The (110) face of NiFe₂Se₄ [#12] (thickness t = 9.9 Å) was studied in r2SCAN+rVV10 (remark: doubtful: it includes the strain energy of another functional's geometry), where its surface energy equals 0.52 J/m².

Within HSE, ordered In₀.₅Al₀.₅Se [#9] is found to have a calculated widest gap near the Fermi level of 1.146 eV and a calculated gap between filled and empty levels of 1.146 eV.

LaScGa₂ [#123] was studied in r²SCAN, where its density of states within about 0.4 eV of the Fermi level equals 0.580 states/eV per atom.

Within HSE, platinum diselenide [#205] is found to have a volume of 19.4 Å³ per atom. In experiments on PtSe2 (P-3m1), the volume is 20.18 Å³/atom (diffraction).

Within r²SCAN, As_O (site 3 of 3) in strontium orthostannate [#138] (1 out of 16) is found to have a substitution energy of 6.33 eV.

The (100) face of Cs₂NiBr₅ [#107] (thickness t = 18.8 Å) was studied in vdW-DF-C09, where its largest spin moment on one atom equals 0.674 μB.

Neutral V_Al in Al₂SnO₅ [#63] (periodic cell with 48 atoms) was studied in HSE, where its mean outward shift of the defect site's first shell of neighbours equals 0.178 Å and its largest shift of a host atom equals 0.330 Å.

Within r²SCAN, neutral V_Al (12-fold site) in TiIrAl₅ [#123] (relative to the pure elements, supercell of 28 atoms) is found to have a formation energy of 1.74 eV.

Mo2Cr3C2 [C2/m] was studied in r²SCAN, where its mean distance from Mo to its 2 nearest neighbours equals 2.252 Å.

Within r2SCAN+SOC, NbPd₅Ag₂ [#69] is found to have a density of states within about 0.4 eV of the Fermi level of 0.447 states/eV per atom.

Pb substituting for In in YInO3 [P63cm] (1 in 6) was studied in vdW-DF2, where its substitution energy equals 2.02 eV.

Within r2SCAN+rVV10, neutral Oᵢ in CoPd₆Zn [#123] (periodic cell with 32 atoms) is found to have a density of states within about 0.4 eV of the Fermi level of 0.837 states/eV per atom, a spin polarisation near the Fermi level of -25.40 % and a largest spin moment on one atom of 2.322 μB.